Simulation summary

- TaNb$_2$N$_3$ (P-6m2), ε$_{biax}$ = -3% in the (0001) plane: PET-OMat-S (machine-learned potential) volume 10.5 Å³ per atom
- Nb$_5$TiC$_3$B$_3$ (P3m1), pressurized to 7.5 GPa: GGA-PBE density of states within about 0.4 eV of the Fermi level 0.348 states/eV per atom
- MnZrO$_3$ (R3c), ε$_{biax}$ = -2% in the (0001) plane: r²SCAN net magnetic moment 0.00 μB per atom
- cubic perovskite PbSnO3 (Pm-3m), at 6 GPa: BLYP calculated band gap 1.14 eV [lab value: PbSnO3 (Fd-3m) at ambient pressure: band gap = 2.8 eV (powder, UV-vis diffuse reflectance)]
- SrZnSn$_2$O$_6$ (P4/mmm): SevenNet-0 (machine-learned potential) volume 13.5 Å³ per atom
- HfNbO4 (P-4m2), biaxial ε_∥ = +2%, (001) plane: GGA-PBE (remark: doubtful: the average over energy may be far from the value at the Fermi level itself, and can even change the other way) density of states within about 0.2 eV of the Fermi level 0.659 states/eV per atom
- strontium disilicide (SrSi$_2$) (I4/mmm): optB88-vdW calculated band gap 0.00 eV [lab value: SrSi2 (P4332): band gap = 0.04 eV (polycrystal, electrical transport)]
- cesium arsenide (Cs$_3$As) (Fm-3m), pressurized to 2 GPa: r2SCAN+D3(BJ)-ATM static dielectric constant 16.7